MACE-MPA-0 (machine-learned potential) run on Mn-Pd-Ni compound Mn₄Pd₃Ni in P4/mmm, No. 123 (remark: without LO-TO splitting) finished: maximum zone-center phonon frequency (no LO-TO splitting) = 238 1/cm
GGA-PBEsol run on Ti2CoSi in F-43m finished: enthalpy of formation = -0.4 eV atom⁻¹
r2SCAN+SOC run on beta-PbO2 in P42/mnm, +1.5% biaxial strain in the (110) plane finished: elastic strain energy = 7.288 meV/atom, average in-plane normal stress (+ tensile, − compressive) = 5.339 GPa
SevenNet-l3i5 (machine-learned potential) run on LiSrAs in P-6m2 finished: average volume per atom = 24 Å³/atom; vs measured: LiSrAs (Pnma): volume 23.13 Å³/atom (295 K, diffraction)
SG4 run on V-Ta-Ru compound V₃TaRu₂ in P4/mmm, No. 123 finished: enthalpy of formation = -0.2 eV atom⁻¹
r²SCAN run on Sr-Ca-Ga compound SrCa₂Ga₄ in Immm, No. 71, biaxially strained by +3.6% in the (001) plane, cell otherwise fixed (remark: doubtful: two programs disagree under PBEsol) finished: distance from gallium to the furthest atom in its first coordination sphere = 2.573 Å
MS2 run on YPt₂B₂C (yttrium platinum borocarbide) in I4/mmm, No. 139 finished: enthalpy of formation = -0.6 eV atom⁻¹
r2SCANh+SOC run on VAg₃S₃Se in R3m, No. 160 finished: average volume per atom = 28 Å³/atom
r²SCAN run on WTiSi₂O₈ in Imm2, No. 44 (remark: doubtful: two programs disagree under PBEsol) finished: magnetic moment per atom = 0.2 Bohr magnetons per atom
MACE-MPA-0 (machine-learned potential) run on coesite (silicon dioxide) in C2/c, No. 15 finished: average volume per atom = 12 Å³/atom; vs measured: volume 12.71 Å³/atom (diffraction)
SevenNet-l3i5 (machine-learned potential) run on BaSnTeO6 in P-6c2 finished: bulk modulus B_0 = 80 GPa
OFR2 run on γ-Si3N4 in Fd-3m, +1.8% shear strain between [001] and [110] finished: elastic strain energy = 2.770 meV/atom, shearing stress (τ) = 6.027 GPa
r²SCAN run on NaCoO₂ (sodium cobalt oxide) in P4/nmm, No. 129 (remark: not the ground state) finished: magnetic moment per atom = 1.0 Bohr magnetons per atom
SCAN run on ScSeF in P6₃/mmc, No. 194, using the YSeF cell parameters finished: calculated direct gap E_g,dir = 1.553 eV
SevenNet-l3i5 (machine-learned potential) run on In₅N₂PSb₂ in Cm, No. 8 finished: enthalpy of formation = 0.1 eV atom⁻¹
r²SCAN run on Co-Rh compound Co₃Rh in Pm-3m, No. 221 finished: lowest q = 0 optical phonon frequency ν_opt (minus sign if imaginary) = 162.8 1/cm
PBEsol on HSE06 bands with spin–orbit coupling run on B₄PAsSb₂ in I-42m, No. 121, (001) biaxial strain, ε = -1.5% (remark: doubtful) finished: one-third of the trace of the electron mobility tensor at 300 K = 871.1 cm² V⁻¹ s⁻¹, average electron mobility in the strained plane at 300 K = 673.7 cm² V⁻¹ s⁻¹, electron mobility perpendicular to the strained plane at 300 K = 1266 cm² V⁻¹ s⁻¹, hole mobility μ_h at 300 K (averaged over directions) = 4573 cm² V⁻¹ s⁻¹, average hole drift mobility in the plane of strain at 300 K = 4334 cm² V⁻¹ s⁻¹, μ_h (300 K, perpendicular to the strained plane) = 5052 cm² V⁻¹ s⁻¹
MS-PBEl run on MgMo₂O₄ (magnesium molybdenum oxide) in Fd-3m, No. 227, at a pressure of 6 GPa finished: electronic density of states near the Fermi level (within about 0.4 eV) = 0.456 states/eV per atom
r²SCAN run on L12 GaNi₃ finished: average volume per atom = 11 Å³/atom
r²SCAN run on Mg-Sc-Ni compound MgScNi in I4mm, No. 107 finished: enthalpy of formation = -0.2 eV atom⁻¹
HSE06 run on Mg2SeS in P-4m2, 2 + 2 superlattice finished: calculated band gap = 3.9 eV
WC run on chalcopyrite zinc silicon nitride finished: calculated band gap = 3.2 eV
r²SCAN run on CsPbBr₃ (cesium lead tribromide) in R-3c, No. 167, (0001) biaxial strain, ε = +3% finished: lowest q = 0 optical phonon frequency ν_opt (minus sign if imaginary) = 12.51 1/cm
HSE06 run on GeSi₆C in P3m1, No. 156, (0001) biaxial strain, ε = +1.5% finished: lowest q = 0 optical phonon frequency ν_opt (minus sign if imaginary) = 68.23 1/cm